NiFe (101̄0) surface [R3̄m, #166], 5.8 Å film
functional: LDA
D(E) averaged from about 0.2 eV below to about 0.2 eV above E_F: 1.202 states/eV per atom
spin polarization near E_F: -72.63 %
largest atomic spin magnetic moment: 2.965 μB

In₄GaTe₅ (100) surface [C2/m, #12], 18.6 Å film
functional: r2SCAN
D(E) averaged from about 0.2 eV below to about 0.2 eV above E_F: 0.386 states/eV per atom

NiGe [Pmmn], (010) surface, 5.0 Å film
functional: r2SCAN
D(E) averaged from about 0.2 eV below to about 0.2 eV above E_F: 0.406 states/eV per atom

bcc In (110) surface, 13.2 Å film
functional: PBEsol
D(E) averaged from about 0.2 eV below to about 0.2 eV above E_F: 0.566 states/eV per atom

L12 NbIr₃
functional: RPBE
D(E) averaged from about 0.2 eV below to about 0.2 eV above E_F: 0.398 states/eV per atom
Fermi velocity averaged over the Fermi surface: 5.981 10⁵ m/s

Ni (111) surface, 4.0 Å film
functional: PBEsol
D(E) averaged from about 0.2 eV below to about 0.2 eV above E_F: 1.907 states/eV per atom
spin polarization near E_F: -81.12 %
largest atomic spin magnetic moment: 0.672 μB

WMoSi4 [P4/mmm], (110) surface, 4.5 Å film
functional: optB88-vdW
D(E) averaged from about 0.2 eV below to about 0.2 eV above E_F: 0.641 states/eV per atom

Mo₃CP₂ (101̄0) surface [R32, #155], 7.8 Å film
functional: r2SCAN
D(E) averaged from about 0.2 eV below to about 0.2 eV above E_F: 0.548 states/eV per atom

NiSi, (100)-oriented slab, about 10 Å thick, with Ge for the outermost Si
functional: PBEsol
D(E) averaged from about 0.2 eV below to about 0.2 eV above E_F: 0.422 states/eV per atom

Ni₂GeSi (110) surface [Pmm2, #25], 4.6 Å film
functional: PW91
D(E) averaged from about 0.2 eV below to about 0.2 eV above E_F: 0.402 states/eV per atom

Au (111) surface, 9.6 Å film
functional: WC
D(E) averaged from about 0.2 eV below to about 0.2 eV above E_F: 0.318 states/eV per atom

Hf₅CN₄ (001) surface [I4/m, #87], 9.1 Å film
functional: PBE
D(E) averaged from about 0.2 eV below to about 0.2 eV above E_F: 0.284 states/eV per atom

D019 Fe₃Ge
functional: PBEsol
D(E) averaged from about 0.2 eV below to about 0.2 eV above E_F: 0.703 states/eV per atom
spin polarization near E_F: -27.01 %
largest atomic spin magnetic moment: 2.079 μB
experiment: ordered moment 2 μB (hexagonal kagome, Mn3Sn type, for Fe)

NbS2 [P-3m1], sheet, 2 layers
functional: rSCAN
D(E) averaged from about 0.2 eV below to about 0.2 eV above E_F: 0.557 states/eV per atom

TiCu [Pnma], (100) surface, 7.8 Å film
functional: r2SCAN
D(E) averaged from about 0.2 eV below to about 0.2 eV above E_F: 1.327 states/eV per atom

TiWN₂ (112̄0) surface [P6̄m2, #187], 7.1 Å film
functional: PBE
D(E) averaged from about 0.2 eV below to about 0.2 eV above E_F: 0.678 states/eV per atom